Calculated properties

* Ba2CuAg (R3m, no. 160): GGA-PBEsol (remark: without LO-TO splitting) highest-frequency Γ mode without LO–TO splitting 152 cm⁻¹
* FeCo2Mg4 (I4/mmm, no. 139): GGA-PBEsol density 4.047 g/cm3, ⟨dNN⟩ 2.625 Å, lattice constant a 5.944 Å, unit-cell parameter c 6.293 Å, average of the 6 shortest interatomic distances from the Mg site 2.625 Å
* Hf2MoNi (P4/mmm): HSE06 computed band gap 0.00 eV
* ZnO2 (Pa-3, no. 205), +3% biaxial strain in the (001) plane, other dimensions held: PET-OMat-S (machine-learned potential) lowest zone-centre optic mode frequency (negative when imaginary) 111.0 cm⁻¹
* In2Ga2PAs3 (Fmm2): r²SCAN highest Γ-point phonon frequency of the simulation cell 326.9 cm⁻¹
* SrAu2Zn2 (I4/mmm, no. 139): GGA-PBEsol DOS near EF (about ±0.2 eV) 0.418 states/eV per atom, free-carrier plasma energy averaged over all directions 5.857 eV, Drude ħω_p (ab-plane component) 6.220 eV, directionally averaged resistivity–mean free path product 12.54 10⁻¹⁶ Ω m², basal-plane ρλ 10.77 10⁻¹⁶ Ω m², ρ × λ parallel to the c axis 18.68 10⁻¹⁶ Ω m²
* BaPbF6 (R-3, no. 148), +2.25% shear strain between [1-100] and [0001]: r²SCAN ⟨dNN⟩ 2.168 Å, shortest bond length from Ba to its first coordination sphere 2.797 Å, maximum first-shell Ba–neighbour separation r_max 2.928 Å
* Hf2ZrS2Se4 (C2/m, no. 12), -3% biaxial strain in the (001) plane: rev-vdW-DF2 cell volume per atom 23.3 Å³/atom
* Sc2Se2Te (Immm, no. 71), +1.5% biaxial strain in the (100) plane: GGA-PBEsol ΔE vs. the undeformed cell 3.471 meV/atom, ⟨σ∥⟩ (tension positive) 1.558 GPa
* In2GaSb3 (P3m1, no. 156): PET-MAD-S 1.6+D3(BJ) (machine-learned potential) lowest zone-centre optic mode frequency (negative when imaginary) 25.03 cm⁻¹
* V3WGa2C2 (P3m1, no. 156): GGA-PBEsol ΔHf -0.47 eV atom⁻¹
* Co3Ni (Pm-3m, no. 221): HISS (remark: doubtful: the cell isn't fully relaxed) cell volume per atom 11.8 Å³/atom
* HgTe (F-43m), -1.5% biaxial strain in the (001) plane: BEEF-vdW ΔE vs. the undeformed cell 1.546 meV/atom, ⟨σ∥⟩ (tension positive) -0.448 GPa
* TaMn3Ge2C2 (P3m1, no. 156): r²SCAN ΔHf -0.16 eV atom⁻¹
* SiC (Imm2, no. 44), -0.8% biaxial strain in the (100) plane: GW (G0W0 from r2SCAN) computed band gap 1.34 eV [measured: unstrained SiC (α, P63mc): band gap 3.03 eV]
* MoPt2Ni (P4/mmm): HSE06 DOS near EF (about ±0.2 eV) 0.693 states/eV per atom, avg. Fermi velocity vF 5.859 10⁵ m/s
* ZnAs2 (Pna2_1, no. 33): HSEsol+SOC computed direct gap Eg,dir 1.854 eV [measured: ZnAs2 (P21/c): band gap 0.9 eV (298 K)]
* Hf3S2Se2Te2 (P3m1), -0.75% biaxial strain in the (0001) plane: HSE06+D3(BJ) computed band gap 0.00 eV
* LuSi (Cmcm, no. 63): HISS (remark: without LO-TO splitting) highest-frequency Γ mode without LO–TO splitting 378 cm⁻¹
* SrMgZn2 (R3m, no. 160): GGA-PBEsol bulk resistivity at room temperature 17.7 μΩ-cm
* wurtzite MgTe (P6_3mc, no. 186), +1.5% shear strain between [11-20] and [1-100]: HSE06+BSE index of refraction at 589 nm (excitons included) 2.742
* SbNTe (P2_1/c, no. 14), +3% biaxial strain in the (001) plane: rVV10 cell volume per atom 35.9 Å³/atom
* BeSe (P4_2/mnm, no. 136), +2% uniaxial strain along [001], other dimensions held: PBEsol0 computed band gap 4.33 eV [measured: unstrained BeSe (F-43m): band gap 4.2 eV]
* Ga2AlP2N (Cm): PET-OMAD-S (machine-learned potential) Voigt–Reuss–Hill shear modulus 55.20 GPa, Young's modulus (Voigt–Reuss–Hill average) 140.1 GPa, Poisson's ratio (Voigt–Reuss–Hill average) 0.269, empirically predicted hardness HV 8.336 GPa, polycrystalline longitudinal elastic wave velocity vl 6.596 km s⁻¹, S-wave velocity of the polycrystalline material 3.708 km s⁻¹
* Ca2PCl (R-3m, no. 166): optB88-vdW (remark: doubtful) effective mass of electrons 0.37 m₀
* SrSn4Se5 (Immm, no. 71), -1% uniaxial strain along [010]: HSE06 computed direct gap Eg,dir 0.508 eV
* Ca2HFCl2 (P-4m2, no. 115): GGA-PBEsol effective mass of electrons 0.59 m₀
* rock-salt TiN (Fm-3m), +2% biaxial strain in the (111) plane: r²SCAN cell volume per atom 9.7 Å³/atom [measured: unstrained TiN (Fm-3m): volume 9.49 Å³/atom (diffraction)]
* Sn2PtSSe5 (P3m1, no. 156), at 2 GPa: r2SCAN+rVV10 computed band gap 0.16 eV
* SrRuIrAs2 (I-4m2): GGA-PBEsol basal-plane ρλ 20.15 10⁻¹⁶ Ω m², ρ × λ parallel to the c axis 21.94 10⁻¹⁶ Ω m², Poisson's ratio (Voigt–Reuss–Hill average) 0.316, polycrystalline longitudinal elastic wave velocity vl 4.000 km s⁻¹, S-wave velocity of the polycrystalline material 2.075 km s⁻¹, θD from elastic constants 256.9 K
* CsRb3S2 (P-4m2, no. 115): vdW-DF computed direct gap Eg,dir 1.790 eV
* Na4H4TeSSe2 (Cm, no. 8): optPBE-vdW cell volume per atom 20.6 Å³/atom